According to r2SCAN+rVV10, Fr₂CuIr(CN)₆ in Fm3̄m, #225 has a volume per atom of 19.0 A^3/atom.

At the r2SCAN level, aluminium orthophosphate (AlPO₄) in P2/c, #13 shows a volume per atom of 7.9 A^3/atom. When AlPO4 (P3221) is measured, the volume is 12.88 Å³/atom (298 K, diffraction).

At the r2SCAN level, CoBe₃ in Pm3̄n, #223 shows a ρ of 4.23 g/cc, a signed distance to the hull of all other phases (positive above) of 285 meV atom⁻¹, a crystal binding energy relative to isolated atoms of 3.97 eV atom⁻¹ and a total DOS at the Fermi energy of 0.57 per eV per atom.

According to r2SCAN, ThIr2P2 in P4/nmm has a volume per atom of 16.9 A^3/atom.

At the HSE06 level, K₂ZrSnS₄ in P2/c, #13 shows a calculated smallest direct gap of 1.94 eV.

According to HSE06, KCuSe in R3̄c, #167 has a calculated smallest direct gap of 3.03 eV.

At the r2SCAN level, V2SiB2 in P63/mmc (no spin) shows a ρ of 4.88 g/cc, a crystal binding energy relative to isolated atoms of 5.81 eV atom⁻¹ and a total DOS at the Fermi energy of 0.971 per eV per atom.

At the HSE06 level, K2BiBr6 in P21/c shows a calculated smallest direct gap of 0.67 eV.